1. SiGe (space group #44): GFN1-xTB (tight binding) (remark: without LO-TO splitting) highest optical phonon frequency at Γ 408 1/cm; vs experiment: Si0.5Ge0.5 (diamond-type random alloy, Fd-3m): highest zone-centre phonon 490 cm⁻¹ (film, 300 K, Raman scattering)
2. Ti3ZrSi2Ge2 (space group #6): MACE-MPA-0 (machine-learned potential) (remark: without LO-TO splitting) highest optical phonon frequency at Γ 391 1/cm
3. AlB5N5P (space group #8): PBE+D3(BJ) unit-cell parameter a 13.15 Å, b-axis lattice constant 2.506 Å, density ρ 2.114 g cm⁻³, mean nearest-neighbour (NN) spacing 1.520 Å, lattice angle β of the conventional cell 123.3 °
4. NiRbCsF6 (space group #216): DFT (PBEsol) (remark: without LO-TO splitting) highest optical phonon frequency at Γ 630 1/cm
5. Sc2InN3 (space group P-3m1), -1% uniaxial strain along [0001]: r2SCAN+D3(BJ) m_e* 0.55 m_e
6. Mn2ZnSe4 (space group #227): DFT (PBEsol) DOS within ~0.4 eV of E_F 0.464 states/eV per atom, spin polarization near the Fermi level 51.32 %, largest atomic spin magnetic moment 3.658 Bohr magnetons
7. Ta2O5 (space group #59), (001) in-plane biaxial strain of +0.75%: DFT (PBEsol) unit-cell parameter a 3.867 Å, b-axis lattice constant 13.09 Å, cell parameter along the c axis 3.857 Å, density ρ 7.516 g cm⁻³, mean nearest-neighbour (NN) spacing 1.942 Å, shortest Ta–X distance (X in the first shell) 1.912 Å; vs experiment: unstrained Ta2O5 (rhombic): density 8.2 g/cm³
8. Sr4ZrTi3O12 (space group Pmmm), +0.5% biaxial strain in the (010) plane: PET-MAD-S 1.6 (machine-learned potential) strain energy per atom 0.727 meV per atom, direction-averaged in-plane stress σ_ip (positive for tension) 1.776 GPa
9. Sr2NaSiI (space group #99): hybrid DFT (HSE06) calculated minimum vertical band gap 0.282 eV
10. InTe (space group R3m): PBE+D3(BJ) calculated minimum vertical band gap 0.205 eV; vs experiment: InTe (tetragonal TlSe-type, I4/mcm): band gap 0.4 eV (77 K, scanning tunnelling spectroscopy)
11. PdPtFe2 (space group #63): WC calculated energy band gap 0.0 eV
12. Cr2FeRuN (space group P4/mmm), -1% biaxial strain in the (110) plane: r2SCAN+rVV10 calculated energy band gap 0.0 eV
13. GaBNP (space group #187): optB86b-vdW m_e* 0.24 m_e
14. Be3Cd3SSe5 (space group #156): HSE06@PBE calculated minimum vertical band gap 1.774 eV
15. rutile TiO2 (space group #136): DFT (LDA) Hill-averaged shear modulus G_H 115.3 GPa, Hill-averaged Young's modulus 299.3 GPa, energy difference ΔE with respect to the C2/m phase 4.11 meV per atom; vs experiment: shear modulus 113.6 GPa (rutile, 298 K), Young's modulus 284.2 GPa (density 4250 kg/m3, read from graph)
16. Ga4SbAs3 (space group #215): DFT (r2SCAN) mean atomic volume 24 Å³/atom